MgCo [P4/mmm] by HSE06 => V/N 16.1 Å^3/atom [lab value: MgCo (Fd-3m): volume 15.57 Å³/atom (diffraction)]
HgMg₂N₂ [C2/m, #12] by r²SCANh => V/N 14.8 Å^3/atom
ordered Sc₀.₅Al₀.₅N [R-3m, #166], pressure: 8 GPa by r2SCAN => V/N 9.5 Å^3/atom
AlIn₅As₆ [P3m1, #156], -1.5% [1-100] uniaxial strain by PET-MAD-S 1.6+D3(BJ) (machine-learned potential) => V/N 26.9 Å^3/atom
WZn₂MgAs₄ [I-42m, #121] by rev-vdW-DF2 => V/N 24.5 Å^3/atom
La2ZnSn [Pmm2] by r2SCAN (remark: doubtful: two programs disagree under PBEsol) => V/N 28.9 Å^3/atom
AlInO₃ [R3m, #160], pressure: 3 GPa by r2SCAN => V/N 10.7 Å^3/atom
Nb2SiSb3 [P-4m2] by PBEsol => V/N 19.8 Å^3/atom